Calculated properties

Calculations on the (10-10) surface of VMoN2 (P-3m1) (4.8 Å film) with r²SCAN yield a surface energy γ of 2.19 J m-2.
Calculations on O6Pb2SnZr (P4mm, #99) with GGA-PBE yield a m_e* of 0.42 mₑ.
Calculations on a neutral H vacancy (next to 2 Ga) in AlGaH6 (Imma) (32-atom cell, from the pure elements) with GGA-PBE yield a formation enthalpy of 0.58 eV.
Calculations on MgSe2Sr (P4/mmm, #123) with GLLB-SC yield a directional harmonic mean hole mass ⟨1/m_h*⟩⁻¹ of 0.445 mₑ.
With GGA-PBE, we obtain for FeSi-type RuSi (P213) a theoretical largest E_g near the Fermi energy of 0.224 eV and a theoretical energy gap between occupied and unoccupied states of 0.224 eV. Experimentally, it has a band gap of 0.31 eV (activated resistivity).
Calculations on the (100) surface of SnSi (Pmma) (6.4 Å film, hydrogen-capped) with GGA-PBE yield an E_vac − E_VBM of 4.07 eV.
Calculations on N3Sc2Y (Immm, #71) with SevenNet-0 (machine-learned potential) yield a lowest zone-center optical phonon frequency (negative if imaginary) of 178.3 cm⁻¹.
With GGA-PBE, we obtain for the (11-20) face of As2BGa (P3m1, #156) (film thickness 9.3 Å) a surface energy γ of 0.22 J m-2.
Calculations on a neutral O interstitial in WMoSe4 (P-6m2) (24-atom cell, from the pure elements) with PBE+D3(BJ) yield a formation enthalpy of 0.88 eV.
With GGA-PBEsol, we obtain for the (010) face of GaInSb2 (Cm, #8) (film thickness 11.6 Å) (remark: doubtful) a DOS within ~0.2 eV of E_F of 0.369 states/eV per atom.
Calculations on the (100) surface of Ba2CaB2O6 (C2/m) (12.6 Å film) with PW91 yield an E_vac − E_VBM of 4.07 eV.
With PET-OMat-S+D3(BJ) (machine-learned potential), we obtain for CdI2-type hafnium(IV) selenide a mean atomic volume of 24.3 Å3/atom.
With HSE06@PBE, we obtain for the (001) face of monoclinic silver(I) carbonate (film thickness 9.8 Å) a theoretical electronic band gap of 2.41 eV. As measured, bulk Ag2CO3 (monoclinic, P21/m) has a band gap of 2.5 eV.
With DFT-LDA, we obtain for the (111) face of Pb3Y (Pm-3m, #221) (film thickness 11.3 Å) a work function φ of 4.02 eV.
Calculations on the (100) face of In3P2Sb (I-4m2, #119) (film thickness 4.3 Å) with DFT-LDA (remark: doubtful: it includes the strain energy of another functional's geometry) yield a surface energy γ of 0.55 J m-2.
With PBEsol+D3, we obtain for an In-for-Mg substitution in CdI2-type magnesium dibromide (P-3m1, #164) (-0.5% equibiaxial strain parallel to (0001), In doping level 11.1%) (remark: doubtful) a total magnetization of the cell of 0.481 μ_B and a maximum atom-resolved spin moment of 0.198 μ_B.
Calculations on the (001) face of OsSbSe (P2_1/c, #14) (film thickness 8.9 Å) with SCAN yield a work function φ of 4.76 eV.
Calculations on the (100) surface of α-cristobalite SiO2 (P43212) (10.2 Å film) with LAK yield an E_vac − E_VBM of 7.45 eV. Experiment gives SiO2 (amorphous) an ionisation energy of 9.4 eV.
Calculations on a Ta-for-Ti substitution (site 2 of 2) in HfO8Ti2Zr (P2, #3) (1 in every 4 substituted) with r²SCAN yield a total magnetization of the cell of 1 μ_B and a maximum atom-resolved spin moment of 0.376 μ_B.
With r²SCAN, we obtain for the (10-10) face of zinc(II) oxide (film thickness 5.7 Å) an E_vac − E_VBM of 6.06 eV. Measurements on it find an ionisation energy of 8 eV ((10-10) face).
Calculations on the (11-20) face of AlAs3In2 (P3m1, #156) (film thickness 8.5 Å) with GGA-PBE yield an electron affinity χ of 4.00 eV.
Calculations on a neutral Ga-on-Sn antisite in Ca2GaSn (Amm2) (28-atom cell, from the pure elements) with PET-OMat-S (machine-learned potential) yield a formation enthalpy of 0.56 eV.
With GGA-PBE, we obtain for Sc3In2N5 (C2/m) a directional harmonic mean hole mass ⟨1/m_h*⟩⁻¹ of 0.498 mₑ.
Calculations on a neutral Si vacancy (site 3 of 3) in Ge7Si3 (R3m) (30-atom cell) with GGA-PBEsol yield a mean outward NN displacement Δr around the defect of -0.373 Å and a maximum change in position of a host atom of 0.644 Å.
Calculations on LuS2Sc (P4/mmm, #123) with rev-vdW-DF2 yield a DOS within ~0.4 eV of E_F of 0.466 states/eV per atom, a maximum zone-centre vibrational frequency of the computational cell of 322.8 cm⁻¹ and an excess enthalpy over a mechanical mixture of Fm-3m ScS and Fm-3m LuS of 4.867 meV per atom.
With PET-OMat-S (machine-learned potential), we obtain for the neutral Sn vacancy in Ge7Sn (P3m1, #156) (32-atom simulation cell, Sn-rich chemical potentials) a formation enthalpy of 1.87 eV.
Calculations on GeNiPdSi (Pmn2_1, #31) with RPBE yield a DOS within ~0.2 eV of E_F of 0.278 states/eV per atom.
With GGA-PBE, we obtain for AuGaGeSe4 (I-4) an a-axis length of 5.775 Å and a c of 10.87 Å.
Calculations on a Bi-for-Si substitution in chromium silicon tritelluride (R-3, #148) (1 in every 6 substituted) with SevenNet-l3i5+D3(BJ) (machine-learned potential) yield a ΔE_sub of 0.40 eV.
With r²SCAN, we obtain for CNZr2 (R-3m, #166) an a-axis length of 3.291 Å and a c of 32.22 Å.
With GGA-PBE, we obtain for a (001)-oriented film of GaPt (approximately 8 Å thick) an a-axis length of 4.972 Å, a b of 4.972 Å, an average nearest-neighbour interatomic distance of 2.565 Å and an out-of-plane distance between the outermost atoms of 5.710 Å.
With rev-vdW-DF2, we obtain for a (110)-oriented film of AgAu5 (parent-cubic {210} orientation, with a thickness of about 8 Å) a DOS within ~0.2 eV of E_F of 0.306 states/eV per atom.